Simulation summary

Compound, Space group, Case, Functional, Remark, Highest zone-center phonon [cm⁻¹], measured
rock-salt InN, Fm-3m, in the ScN lattice, GGA-PBEsol, without LO-TO splitting, 396, "InN (F-43m): highest zone-centre phonon = 457 cm⁻¹ (film, Raman scattering)"
As3GaIn2, I-4m2, biaxially strained by -1.6% in the (001) plane, PET-OMat-S (machine-learned potential), without LO-TO splitting, 236, -
Se2V, -, 2D slab, MACE-MPA-0 (machine-learned potential), without LO-TO splitting, 314, -
sinoite (N2OSi2), -, -, PET-OMAD-S+D3(BJ) (machine-learned potential), without LO-TO splitting, 1056, -
N4Sn3, I-43d, -, r2SCAN meta-GGA, without LO-TO splitting, 728, -
ordered Ge1.5Si1.5N4, R-3m, -, PET-OMAD-S (machine-learned potential), without LO-TO splitting, 899, -
FeCl2, R-3m, -, DFT-LDA, without LO-TO splitting, 299, -
In3Al2P5, R3m, -, GFN1-xTB (tight binding), without LO-TO splitting, 389, -